First-principles data

Ge$_2$Te$_3$ (Fdd2, No. 43) by r2SCAN+rVV10 => magnetic moment per atom 0.00 μ_B/atom
ordered Ba$_{0.5}$Ca$_{0.5}$P$_3$ (Cm, No. 8) by r2SCAN+rVV10 => calculated density 3.38 g/cc, energy above the convex hull of competing phases 56 meV per atom, cohesive energy (E$_{coh}$) 3.97 eV atom⁻¹
NaAgP$_2$S$_6$ (P1, No. 1) by HSE06 hybrid DFT => calculated band gap 3.30 eV
β-Ga2Se3 (Cc) by DD-RSH-CAM with spin-orbit coupling => calculated bandgap difference (lowest direct − fundamental, DD-RSH-CAM) 0.00 eV
ordered Cs$_{0.75}$Na$_{0.25}$Pb (Cmcm, No. 63) by r2SCAN meta-GGA => calculated density 5.72 g/cc, energy above the convex hull of competing phases -17 meV per atom, cohesive energy (E$_{coh}$) 2.20 eV atom⁻¹
K2PtAs2 (Cmcm) by r2SCAN meta-GGA => magnetic moment per atom 0.00 μ_B/atom
RbMn$_3$CrO$_8$ (P2/m, No. 10) by r2SCAN+rVV10 (remark: the magnetic order is undecided) => maximum local magnetic moment 2.50 μB, saturation magnetisation μ_0M_s 0.37 T, magnetic energy difference ΔE = E$_{other}$ − E$_{FM}$ (lowest-energy other order) -9 meV per magnetic atom
LiVF$_3$ (R32, No. 155) by r2SCAN+rVV10 => calculated density 3.65 g/cc, energy above the convex hull of competing phases 32 meV per atom, cohesive energy (E$_{coh}$) 4.92 eV atom⁻¹
ThRh2Ge2 (I4/mmm) by r2SCAN meta-GGA => formation enthalpy -0.92 eV atom⁻¹
Mn$_2$OCl$_2$ (F222, No. 22) by r2SCAN meta-GGA => formation enthalpy -1.67 eV atom⁻¹
Na$_3$VO$_4$ (I$\bar{4}$2m, No. 121) by HSE06 hybrid DFT => calculated direct gap E$_g$^dir 5.76 eV
BaAl$_2$ThO$_6$ (P4/mmm, No. 123) by r2SCAN meta-GGA => calculated density 7.70 g/cc, cohesive energy (E$_{coh}$) 6.72 eV atom⁻¹
FePt$_3$O$_6$ (Cmmm, No. 65) by r2SCAN+U => calculated density 10.85 g/cc
CuF3 (Fd-3m) by r2SCAN meta-GGA => calculated density 3.25 g/cc, energy above the convex hull of competing phases 26 meV per atom, cohesive energy (E$_{coh}$) 3.27 eV atom⁻¹
SrLaH$_6$ (R$\bar{3}$m, No. 166) by r2SCAN meta-GGA => volume 11.5 Å³/atom
Eu2Rh3Ir (P63/mmc) by r2SCAN meta-GGA => volume 18.2 Å³/atom
BaBiAuTe$_3$ (Cmcm, No. 63) by r2SCAN+rVV10 => K$_0$ 41 GPa
Ba$_2$SiO$_4$ (P$\bar{3}$m1, No. 164) by DFT (PBE) => magnetic moment per atom 0.00 μ_B/atom
Sr$_3$CTe (Pm$\bar{3}$m, No. 221) by r2SCAN+rVV10 => calculated density 4.39 g/cc, cohesive energy (E$_{coh}$) 3.75 eV atom⁻¹, D(E$_F$) 0.19 per eV per atom
LiIn$_2$ (F$\bar{4}$3m, No. 216) by r2SCAN meta-GGA => calculated density 5.23 g/cc, energy above the convex hull of competing phases 32 meV per atom, cohesive energy (E$_{coh}$) 2.34 eV atom⁻¹, D(E$_F$) 0.39 per eV per atom
Sr7Ti2O6(P2)(PO4)2 (C2/m), no spin by r2SCAN+U => calculated band gap 1.24 eV
NaLi$_3$(SO$_4$)$_2$ (C2/m, No. 12) by HSE06 hybrid DFT => calculated direct gap E$_g$^dir 8.20 eV, calculated density 2.63 g/cc
CuMnCrO$_4$ (P4$_1$22, No. 91) by r2SCAN+U => magnetic moment per atom 0.86 μ_B/atom
Mn$_2$FeSbO$_6$ (R3, No. 146) by DFT (PBE) => calculated density 5.58 g/cc, energy above the convex hull of competing phases 115 meV per atom, cohesive energy (E$_{coh}$) 4.77 eV atom⁻¹ [experiment: Mn2FeSbO6 (ilmenite type, R-3): density = 5.63 g/cm³]
BaTaIr$_5$B$_2$ (P4/mmm, No. 123) by DFT (PBE) => magnetic moment per atom 0.00 μ_B/atom
YFe$_2$O$_4$ (C2/m, No. 12) by r2SCAN+U => volume 12.6 Å³/atom
LuNiAs (P6$_3$/mmc, No. 194) by r2SCAN meta-GGA => K$_0$ 124 GPa
SmMgSn$_2$ (P4/mmm, No. 123) by DFT (PBEsol) => f-electron excitation energy to the unoccupied bands in the Hubbard-I approximation 5.7 eV
Be$_2$MnO$_4$ (C2/m, No. 12) by r2SCAN+U => K$_0$ 188 GPa
CsAuTe (P6$_3$/mmc, No. 194) by r2SCAN+rVV10 => calculated density 7.09 g/cc, energy above the convex hull of competing phases 25 meV per atom, cohesive energy (E$_{coh}$) 3.13 eV atom⁻¹
CeHg$_2$ (P6/mmm, No. 191) by r2SCAN meta-GGA => volume 25.0 Å³/atom [experiment: volume = 24.96 Å³/atom (diffraction)]
LuFe4Sn (F-43m) by r2SCAN meta-GGA => formation enthalpy -0.08 eV atom⁻¹